Calculations on a sheet of YbOBr in P4/nmm (3 layers) with vdW-DF2 (remark: 4f levels left out) yield an E_vac − E_CBM of 3.51 eV.

Experiment gives ZrSe2 (P-3m1) an electron affinity of 5.02 eV ((001) face, photoemission threshold minus known band gap). Calculations on the (100) surface of ZrSe2 in Pca21 (6.7 Å film) with HSE06@PBE yield an E_vac − E_CBM of 2.94 eV.

With DFT-HSE06, we obtain for the (0 1 0) facet of laurionite-type SrHOI (10.5 Å thin film) an E_vac − E_CBM of 1.54 eV.

Calculations on the (0 1 0) facet of BaSrCrO4 in P2_1/m, No. 11 (14.4 Å thin film) with DFT-PBEsol yield an E_vac − E_CBM of 2.71 eV.

Calculations on a two-dimensional (2D) nanosheet of RhClI2 in C2/m, No. 12 (layer number N = 1) with r2SCAN+D3(BJ) yield an E_vac − E_CBM of 4.52 eV.

With DFT-r2SCAN, we obtain for the (1 0 0) facet of Hg3Zn2Te5 in I-4m2, No. 119 (8.9 Å thin film) an E_vac − E_CBM of 4.02 eV.

With HISS+SOC, we obtain for the (010) surface of IrAsTe in Pca21 (12.3 Å film) an E_vac − E_CBM of 4.15 eV.

With DFT-PBEsol, we obtain for a (100)-oriented film of Rb2AuCuTe2 (~8 Å thick, indexed on the ordered crystal's axes, outermost Rb replaced by K) an E_vac − E_CBM of 2.47 eV.